formula & space group & case & functional & theoretical E$_{g}$ (direct) [eV] & observed \\
\hline
monoclinic Sc$_{2}$GeSiO$_{7}$ & No. 8 & P = 8 GPa & revTPSS & 5.059 & - \\
rhombohedral TlBiS$_{2}$ & No. 166 & -0.75% (0001) biaxial strain & HSE06@PBE & 0.940 & unstrained TlBiS2 (R-3m): band gap 0.4 eV \\
monoclinic Si$_{3}$Ge$_{5}$ & No. 6 & - & DFT-HSE06 & 1.008 & - \\
tetragonal KLaTi$_{2}$O$_{6}$ & No. 123 & -1.6% (001) biaxial strain & DFT-r2SCAN & 2.528 & - \\
rhombohedral SbInSeTe$_{2}$ & No. 160 & - & r²SCAN+D4 & 0.220 & - \\
monoclinic In$_{2}$Ga$_{3}$B$_{3}$N$_{8}$ & No. 6 & - & DFT-PBEsol & 0.366 & - \\
tetragonal Ba$_{2}$TiZrO$_{6}$ & No. 123 & - & DFT-HSE06 & 3.458 & - \\
open-framework Si (Si24) & - & -0.75% (001) biaxial strain & DFT-HSE06 & 1.151 & unstrained Si (Cmcm): smallest direct gap 1.39 eV (powder, optical absorption edge) \\
rhombohedral KScO$_{2}$ & No. 166 & -1.6% (0001) biaxial strain & DFT-r2SCAN & 4.694 & - \\
hexagonal InGaS$_{2}$ & No. 186 & - & PBE+D3(BJ) & 0.986 & - \\
orthorhombic BaSrZrTiO$_{6}$ & No. 25 & - & DFT-HSE06 & 4.006 & - \\
PbSe & - & isolated sheet & DFT-PBEsol & 1.104 & - \\
HfS$_{2}$ & - & isolated sheet & HSEsol & 2.932 & - \\
hexagonal AlBN$_{2}$ & No. 187 & P = 0.5 GPa & DFT-HSE06 & 3.608 & - \\
rhombohedral SnPbSTe & No. 160 & - & DFT (LDA) & 0.935 & - \\
trigonal Mg$_{4}$GeSiO$_{8}$ & No. 156 & +1.6% [0001] uniaxial strain & DFT-PBEsol & 3.791 & - \\
triclinic Y$_{5}$Al$_{3}$O$_{12}$ & No. 2 & - & PBE0@PBE & 7.781 & - \\
orthorhombic GeSi$_{3}$ & No. 44 & - & revPBE & 0.648 & - \\
tetragonal ScNbO$_{4}$ & No. 115 & - & HSE03 & 3.172 & ScNbO4 (P2/c): optical gap 4.8 eV (from a fit with excitons, not a Tauc plot, at room temperature, by diffuse reflectance, on a powder) \\
rhombohedral NaLaS$_{2}$ & No. 166 & - & DFT-PBE & 2.910 & - \\
Zn5S2Se2Te & I-4m2 & +3% uniaxial strain along [001] & PBEsol0 & 2.597 & - \\
NaOH & R3m & +0.75% shear strain between [0001] and [11-20] & AM05 & 3.414 & - \\
trigonal Si$_{2}$SbAsTe$_{5}$ & No. 156 & - & optB88-vdW & 0.212 & - \\
tetragonal MgY$_{2}$O$_{4}$ & No. 139 & P = 4 GPa & DFT-PBEsol & 3.085 & - \\